Simulation summary

| compound | symmetry | case | theory | result | lab value |
|---|---|---|---|---|---|
| AlIrAgCu | P3m1 | - | PET-MAD-S 1.6 (machine-learned potential) | G_VRH 68.02 GPa; Hill-averaged Young's modulus 176.9 GPa; single-crystal elastic constant C11 262.0 GPa; single-crystal elastic constant C12 94.17 GPa; single-crystal elastic constant C13 87.88 GPa; single-crystal elastic constant C33 263.1 GPa | - |
| face-centered cubic lanthanum | - | - | PET-OMAD-S (machine-learned potential) | G_VRH 1.61 GPa; Hill-averaged Young's modulus 4.74 GPa; single-crystal elastic constant C11 30.50 GPa; single-crystal elastic constant C12 26.46 GPa; single-crystal elastic constant C44 1.39 GPa; VRH Poisson's ratio 0.472 | C11 = 34.5 GPa (fcc, single crystal, 298 K, metastable fcc phase), C12 = 20.4 GPa (fcc, single crystal, 298 K, metastable fcc phase), C44 = 18 GPa (fcc, single crystal, 298 K, metastable fcc phase), Poisson's ratio = 0.28 (fcc, polycrystal, derived from measured elastic moduli); La (hexagonal, P63/mmc): Young's modulus = 37 GPa; La (α, P63/mmc): shear modulus = 14.3 GPa (298 K) |
| antifluorite Rb2Se | Fm-3m | at 1 GPa | PBEsol | G_VRH 7.02 GPa; Hill-averaged Young's modulus 18.84 GPa; single-crystal elastic constant C11 30.77 GPa; single-crystal elastic constant C12 14.34 GPa; single-crystal elastic constant C44 6.32 GPa | - |
| matlockite-type BaFBr | P4/nmm | - | PBEsol | G_VRH 19.24 GPa; Hill-averaged Young's modulus 50.29 GPa; single-crystal elastic constant C11 70.88 GPa; single-crystal elastic constant C12 27.14 GPa; single-crystal elastic constant C13 34.82 GPa | C11 = 71.3 GPa (sound velocities), C12 = 25 GPa (sound velocities), C13 = 34.3 GPa (sound velocities) |
| rock-salt BaS | Fm-3m | - | PBEsol | G_VRH 25.98 GPa; Hill-averaged Young's modulus 65.72 GPa; single-crystal elastic constant C11 104.5 GPa; single-crystal elastic constant C12 17.65 GPa; single-crystal elastic constant C44 18.17 GPa; VRH Poisson's ratio 0.265 | - |
| BaHgO₂ | R3̄m | ε_biax = -1.5% in the (0001) plane | PBEsol | G_VRH 11.20 GPa; Hill-averaged Young's modulus 31.51 GPa; single-crystal elastic constant C11 65.74 GPa; single-crystal elastic constant C12 34.74 GPa; single-crystal elastic constant C13 49.86 GPa | - |
| Pb2SnSTe2 | P-3m1 | - | PET-OMAD-S (machine-learned potential) | G_VRH 22.40 GPa; Hill-averaged Young's modulus 57.91 GPa; single-crystal elastic constant C11 75.33 GPa; single-crystal elastic constant C12 24.87 GPa; single-crystal elastic constant C13 39.63 GPa; single-crystal elastic constant C33 60.15 GPa | - |
| ordered ZnS₀.₅Se₀.₅ | P3m1 | ε_biax = +1.6% in the (0001) plane | PBEsol | G_VRH 30.22 GPa; Hill-averaged Young's modulus 78.50 GPa; single-crystal elastic constant C11 106.2 GPa; single-crystal elastic constant C12 47.10 GPa; single-crystal elastic constant C13 37.87 GPa | - |